orthorhombic HfMoGe in Pnma, orthorhombic, (101) facet
functional: r2SCAN meta-GGA
γ_surf: 2.24 J/m2

tetragonal LiEr3Ir2 in P4/mmm, tetragonal
functional: GGA-PBEsol
enthalpy of formation: -0.59 eV/atom

Bi16SiO19(SO3)7 in P1
functional: HSE06 hybrid DFT
calculated minimum direct band gap: 3.71 eV
calculated SOC-corrected band gap: 3.01 eV
D_calc: 7.51 g/cc
E_hull (compound itself excluded from the hull): 83 meV atom⁻¹

hexagonal Sc3O in P6_322, hexagonal
functional: r2SCAN meta-GGA
enthalpy of formation: -1.57 eV/atom

tulameenite (FePt2Cu)
functional: r2SCAN meta-GGA
bulk modulus B: 221 GPa

realgar (As4S4)
functional: r2SCAN+rVV10
bulk modulus B: 13 GPa
measured: bulk modulus 10.5 GPa (single crystal, hydrostatic single-crystal X-ray diffraction to 5.4 GPa)

tetragonal FePt3Be2 in P4/mmm, tetragonal
functional: r2SCAN meta-GGA
site magnetic moment (max.): 3.33 μ_B
μ_0M_s: 0.58 T
magnitude of the spin polarization at the Fermi level: 28 %
energetic preference for ferromagnetism over the lowest-lying alternative ordering: 4 meV per magnetic atom

chalcopyrite AgAlTe2
functional: an optimally tuned hybrid (PBE-based)
tuned fraction of short-range exact exchange: 34.5 %
position variance ⟨r²⟩ − ⟨r⟩² of the tuning Wannier function: 3.11 Å²

rhombohedral Gd3Fe2Ni7 in R-3m, rhombohedral
functional: r2SCAN meta-GGA
D_calc: 9.35 g/cc
E_hull (compound itself excluded from the hull): -1 meV atom⁻¹
atomization energy per atom: 4.78 eV/atom
DOS at the Fermi level: 0.62 per eV per atom

Heusler Co2ZrSn in Fm-3m, (110) surface
functional: r2SCAN meta-GGA
meta-GGA (r2SCAN) adsorption energy for *C: 0.987 eV
CH3 adsorption energy (r2SCAN): -0.01 eV
E_ads(C) − E_ads(CH3) (r²SCAN): 1.00 eV

tetragonal Al2CTe in I-42d, tetragonal, (102) facet
functional: r2SCAN+rVV10
γ_surf: 1.26 J/m2

monoclinic ZnP2, Sn_P defect
functional: r2SCAN, against HSE06's band edges
EC − ED: 0.84 eV
acceptor CTL w.r.t. VBM: 1.19 eV
ionization energy of the deepest defect level, measured from the nearer band edge: 0.60 eV

hexagonal Ti2CdN in P6_3/mmc, hexagonal
functional: r2SCAN meta-GGA
enthalpy of formation: -1.11 eV/atom

stibioclaudetite (SbAsO3)
functional: the study of doping limits (r2SCAN+rVV10, against HSE06's band edges)
n-type dopability limit below the conduction-band minimum (CBM): 1.156 eV
p-type doping limit above the VBM: 0.87 eV

monoclinic Cs2Ti5O11 in C2/m, monoclinic, v_O[0] defect, O-rich
functional: r2SCAN+U
energy of formation: 5.44 eV

trigonal ZnGeTeO6 in P312, trigonal
functional: a learned potential, on slabs that it relaxed and DFT didn't
area-weighted surface energy of the Wulff shape (MLIP-relaxed slabs, no DFT relaxation): 1.237 J/m2
area fraction of the dominant facet family in the Wulff shape (MLIP-relaxed slabs, no DFT relaxation): 30 %
Wulff shape flatness (MLIP-relaxed slabs, no DFT relaxation): 1.88
elongation of the Wulff construction from slabs optimized with a machine learning interatomic potential but not with DFT: 1
Wulff shape sphericity (MLIP-relaxed slabs, no DFT relaxation): 0.90

hexagonal RbHg(NO3)Cl2 in P6_3/mmc, hexagonal
functional: r2SCAN+rVV10
electron density-of-states effective mass: 1.13 mₑ
hole density-of-states effective mass: 38.86 mₑ
minimum interband spacing to the next-higher band over near-edge electron states: 0.04 eV
m*e along the lightest axis: 1.10 mₑ
maximum directional electron effective mass: 1.27 mₑ
splitting between the spin-up and spin-down conduction band minima: 0.00 eV

FeCo3Ni3 in R3m
functional: r2SCAN meta-GGA
enthalpy of formation: 0.01 eV/atom

hexagonal EuPd2Al3 in P6/mmm, hexagonal
functional: r2SCAN meta-GGA
bulk modulus B: 105 GPa

WIr2 in Pnma, (100) surface
functional: r2SCAN meta-GGA
vacuum work function: 5.00 eV

ZrAl2Ge in I4/mmm
functional: GGA-PBEsol
enthalpy of formation: -0.51 eV/atom

tetragonal CrCd4Zn3Sn8Sb16 in I-4, tetragonal
functional: r2SCAN+rVV10
D_calc: 5.68 g/cc
E_hull (compound itself excluded from the hull): 39 meV atom⁻¹
atomization energy per atom: 2.73 eV/atom
DOS at the Fermi level: 0.13 per eV per atom

orthorhombic LaCu in Cmcm, orthorhombic
functional: r2SCAN meta-GGA
atomic volume: 25.0 Å3/atom

tetragonal Zn5SeS4 in I-4, tetragonal
functional: r2SCAN+rVV10
enthalpy of formation: -0.94 eV/atom